First-principles data

Q: What does hybrid DFT (HSE06) give for Ba2ScBiHf2O9 (space group #65)?
A: The theoretical minimum vertical band gap is 3.654 eV.

Q: What does hybrid DFT (HSE06) give for calcite-type GaBO3 (space group #167)?
A: The theoretical minimum vertical band gap is 6.242 eV and the median energy of optical transitions is 13.89 eV.

Q: What does LC-ωPBE give for Au2MoO4 (space group #227)?
A: The theoretical minimum vertical band gap is 7.391 eV.

Task: estimate the DSH result for Zn4SeTe2S (space group #8) ([001] axis strained uniaxially by -0.8%).
Answer: theoretical minimum vertical band gap 2.150 eV

Q: What does hybrid DFT (HSE06) give for Cs3TaSe4 (space group #121)?
A: The theoretical minimum vertical band gap is 3.145 eV and the harmonic average of the effective mass of holes over crystal directions is 2.207 m_0.

Q: What does GW (G0W0@r2SCAN) give for TlVF8 (space group Amm2) (+2% uniaxial strain along [001])?
A: The theoretical minimum vertical band gap is 4.895 eV.

Q: What does DFT-PBEsol give for Rb2GeH5F (space group #107) (cell parameters taken from Rb2SiH5F)?
A: The theoretical minimum vertical band gap is 2.176 eV.

Task: estimate the HISS result for C14H24Sn2 (space group #12).
Answer: theoretical minimum vertical band gap 6.162 eV and harmonic average of the effective mass of holes over crystal directions 2.663 m_0

Task: estimate the hybrid DFT (HSE06) result for BeMg3S4 (space group #121).
Answer: theoretical minimum vertical band gap 4.523 eV and harmonic average of the effective mass of holes over crystal directions 0.634 m_0

Q: What does DFT-PBEsol give for Tl4CdHgSe4 (space group #10)?
A: The theoretical minimum vertical band gap is 0.742 eV.

Q: What does rVV10 give for C4H5F2NO2 (space group #14)?
A: The theoretical minimum vertical band gap is 5.394 eV.

Task: estimate the hybrid DFT (HSE06) result for CaPbY4O8 (space group #216).
Answer: theoretical minimum vertical band gap 4.210 eV, shear modulus (VRH average) 41.04 GPa, Young's modulus E in the Hill approximation 110.5 GPa, C11 165.6 GPa, C12 96.18 GPa and C44 45.88 GPa

Task: estimate the hybrid DFT (HSE06) result for FeGa3 (space group #136) ([100] axis strained uniaxially by -1.5%).
Answer: theoretical minimum vertical band gap 1.525 eV, energy relative to the unstrained structure 2.127 meV atom⁻¹ and uniaxial stress σ (positive in tension) -2.726 GPa

Task: estimate the HSE12 result for Ca4Bi2O (space group #139) (+1.5% axial strain along [100] at fixed cross-section).
Answer: theoretical minimum vertical band gap 1.995 eV

Task: estimate the B3PW91 result for W2Mo2Se3Te5 (space group #8).
Answer: theoretical minimum vertical band gap 1.884 eV

Task: estimate the GW (G0W0@r2SCAN) result for Y2InGaAl3As7 (space group #8).
Answer: theoretical minimum vertical band gap 1.874 eV

Q: What does HSE06+D3(BJ) give for α-Bi2SeO5?
A: The theoretical minimum vertical band gap is 4.117 eV.

Task: estimate the PBEsol0 result for Sr3GeO (space group #62) (remark: doubtful: the k-mesh, or the interpolation on it, may be too coarse).
Answer: theoretical minimum vertical band gap 1.370 eV

Q: What does GLLB-SC give for O2BrF (space group #9) (pressure: 3 GPa)?
A: The theoretical minimum vertical band gap is 4.441 eV.

Q: What does hybrid DFT (HSE06) give for half-Heusler NbIrGe (space group #216)?
A: The theoretical minimum vertical band gap is 1.956 eV, the shear modulus (VRH average) is 91.36 GPa, the Young's modulus E in the Hill approximation is 240.1 GPa, the C11 is 307.9 GPa, the C12 is 168.5 GPa and the C44 is 109.5 GPa.

Task: estimate the DFT (r2SCAN) result for K8NaLi3As4 (space group Imm2).
Answer: theoretical minimum vertical band gap 0.760 eV

Q: What does optB88-vdW give for C10H15N3O8 (space group P1)?
A: The theoretical minimum vertical band gap is 4.320 eV.

Q: What does HSE12 give for C5N4 (space group R3c) (+3% biaxial strain in the (11-20) plane)?
A: The theoretical minimum vertical band gap is 8.217 eV and the median energy of optical transitions is 10.83 eV.

Q: What does WC give for CsK5P2 (space group #156)?
A: The theoretical minimum vertical band gap is 0.333 eV.

Task: estimate the hybrid DFT (HSE06) result for RbLiGeF6 (space group #149).
Answer: theoretical minimum vertical band gap 8.710 eV and median energy of optical transitions 18.50 eV

Q: What does PBE0 give for SnMg2S3 (space group P3m1)?
A: The theoretical minimum vertical band gap is 2.550 eV.

Task: estimate the PBE0 result for Sb2S7 (space group #2) (-2% (001) biaxial strain).
Answer: theoretical minimum vertical band gap 2.659 eV

Task: estimate the DFT (LDA) result for BaLi2GeSSe3 (space group #1).
Answer: theoretical minimum vertical band gap 1.572 eV

Q: What does DD-RSH-CAM give for MgGeO3 (space group P21/m) (at 1 GPa)?
A: The theoretical minimum vertical band gap is 7.573 eV.
Experiment gives MgGeO3 (Pbca) at ambient pressure an optical gap of 5.68 eV (polycrystal, 295 K, diffuse reflectance).

Q: What does DFT (LDA) give for C18H10F3NO6S4 (space group #2)?
A: The theoretical minimum vertical band gap is 0.866 eV.

Q: What does GW (G0W0@r2SCAN) give for Sn4TeS7 (space group #156) (+3% (0001) biaxial strain)?
A: The theoretical minimum vertical band gap is 1.790 eV.

Q: What does DFT (LDA) give for SrCaPd2O6 (space group #38)?
A: The theoretical minimum vertical band gap is 0.594 eV.